First-principles data

[DFT-PBEsol] silicon(IV) oxide, (110) thin film, ≈12 Å thick, O → Se substitution at the outermost O sites (remark: doubtful): D(E) averaged from about 0.2 eV below to about 0.2 eV above E_F = 0.091 states/eV per atom
[MACE-MPA-0 (machine-learned potential)] In₃AsSb₂ (Imm2): V/N = 34 Å^3/atom
[DFT-PBE] rhombohedral elemental antimony: lattice constant a = 4.375 Å, lattice parameter c = 11.57 Å, ρ_calc = 6.327 g/cm^3, avg. NN distance r_NN = 2.951 Å, average bond length from Sb to its 3 closest atoms = 2.951 Å; vs lab value: a = 4.307, c = 11.273 Å (A7, 299 K), density = 6.62 g/cm³ (as-cast)
[DFT (r2SCAN)] Ti (P6/mmm), neutral O interstitial, 36-atom cell, from the pure elements (remark: doubtful: it includes the strain energy of another functional's geometry): defect formation enthalpy ΔH_f = -5.9 eV
[GLLB-SC] WMoS₂Se₂ (Cm): calculated energy band gap = 1.3 eV; vs lab value: WMoS2Se2 (alloy, P63/mmc): optical gap = 1.74 eV (nanostructure, UV-Vis absorbance)
[rev-vdW-DF2] β-bismuth(I) iodide (C2/m), silicon substituting for bismuth (3-fold site), 1 out of 12 (remark: doubtful): net spin magnetic moment per cell = 0.499 μ_B, highest spin moment of any atom = 0.086 μ_B
[PBE+D3(BJ)] BiSb₃S₃Te₃ (Cm), neutral tellurium self-interstitial, 30-atom host supercell: maximum atomic displacement in the host lattice = 1.459 Å
[PET-OMat-S (machine-learned potential)] TaPbSeS (P31m): enthalpy of formation = -0.8 eV atom⁻¹
[DFT (LDA)] NbWS₃Se (P3m1), neutral selenium antisite on the sulfur site (site 1 of 3), 24-atom host supercell (remark: doubtful): D(E) averaged from about 0.4 eV below to about 0.4 eV above E_F = 0.391 states/eV per atom
[DFT (r2SCAN)] Fe₂TeSO₈F₂ (C2) (remark: not the ground state): enthalpy of formation = -1.5 eV atom⁻¹
[DFT (LDA)] HfZrN₂ (P6̄m2): D(E) averaged from about 0.4 eV below to about 0.4 eV above E_F = 0.244 states/eV per atom
[DFT (r2SCAN)] Pt₃NiSi₄ (Pm), aluminum substituting for silicon (next to 2 Ni and 4 Pt), 1 out of 16 (remark: doubtful: it includes the strain energy of another functional's geometry): ΔE_sub = -0.9 eV
[PET-OMAD-S (machine-learned potential)] Mg₇Zn (P6̄m2): enthalpy of formation = 0.0 eV atom⁻¹
[DFT (r2SCAN)] RuIr3O8 (Cmmm), F substituting for O (site 3 of 3), 12.5% F: D(E) averaged from about 0.4 eV below to about 0.4 eV above E_F = 0.472 states/eV per atom
[DFT (LDA)] ferroelectric sodium nitrite, (010)-oriented surface, 5.4 Å slab: calculated smallest valence-to-conduction band gap at the same k-point = 2.454 eV; vs lab value: bulk NaNO2 (Imm2): optical gap = 3.22 eV (77 K, optical absorption onset)
[HSE06@PBE] Ge₃Si (Cm): calculated maximum bandgap in the neighbourhood of the Fermi energy = 0.874 eV, calculated highest occupied to lowest unoccupied eigenvalue gap = 0.874 eV